Computed values

1. triclinic Fe9 O10 (P-1, no. 2): r2SCAN+U heat of formation -1.48 eV atom⁻¹
2. CuCrAs2Se6 (C2), (100) surface: r2SCAN+rVV10 (remark: perhaps lowered by a distortion) E_surf 0.37 J m⁻²
3. monoclinic Cr1 O48 Si23 (C2, no. 5): r2SCAN heat of formation -2.97 eV atom⁻¹
4. HfCl (R-3m), (0001) surface: r2SCAN+D4 E_surf 0.10 J m⁻²
5. Sr2AuSb (Fm-3m): HSE06 with spin-orbit coupling where it matters, at 300 K HSE06 hole DOS mass 0.82 mₑ
6. AlB2-type zirconium boride, non-spin-polarized: r2SCAN volume per atom 10.3 Å³ per atom [lab value: ZrB2 (P6/mmm): volume = 10.18 Å³/atom (diffraction)]
7. dreyerite (bismuth orthovanadate): HSE06 computed direct band gap 3.87 eV, mass per unit volume 6.28 g/cm3, energy above the convex hull of competing phases -62 meV/atom [lab value: density = 6.25 g/cm³ (dreyerite, X-ray)]
8. hexagonal N1 Sn1 Zr2 (P63/mmc, no. 194): r2SCAN heat of formation -1.22 eV atom⁻¹